DFT results

As measured, NiS2 (Pa-3) has a volume of 15.33 Å³/atom (diffraction). Calculations on pyrite-type nickel disulfide with GGA-PBE yield an atomic volume of 14.9 Å³/atom.
Experimentally, CeAl2 (Fd-3m) has a formation enthalpy of -150 kJ/mol, or -0.5182 eV/atom (powder, 300 K, direct isoperibol calorimetry). With BEEF-vdW, we obtain for CeAl2 [Fd-3m] a ΔEf of -0.49 eV per atom.
Calculations on the manganese tantalum oxide Mn3Ta2O8 [I41/a] with revPBE+D3 (remark: D3 may have made this false) yield a ΔEf of -2.18 eV per atom.
Measurements on BaEr2ZnO5 (Pnma) find a static permittivity of 16.3 (ceramic, at 9.9 GHz). With r2SCAN+rVV10, we obtain for the barium erbium zinc oxide BaEr2ZnO5 [Pnma] a total (electronic + ionic) dielectric constant of 17.4.
In the lab, CdGeP2 (I-42d) shows an electronic permittivity of 9.85 (chalcopyrite). Calculations on chalcopyrite cadmium germanium phosphide [I-42d] with r2SCANh yield an ε_inf of 9.96.
In experiments on ScFe2 (P63/mmc), a = 4.974, c = 8.135 Å (300 K, powder XRD). With B3LYP, we obtain for C14 ScFe2 [P63/mmc] a unit-cell parameter a of 5.141 Å and a c-axis length of 8.164 Å.
When Ag3CuS2 (I41/amd) is measured, the volume is 18.41 Å³/atom (diffraction). Calculations on jalpaite (Ag3CuS2) with revPBE yield an atomic volume of 20.7 Å³/atom.
Experiment gives TmAu (Pm-3m) a = 3.516 Å (CsCl type, 298 K). Calculations on B2 TmAu with MS2 yield a unit-cell parameter a of 3.497 Å.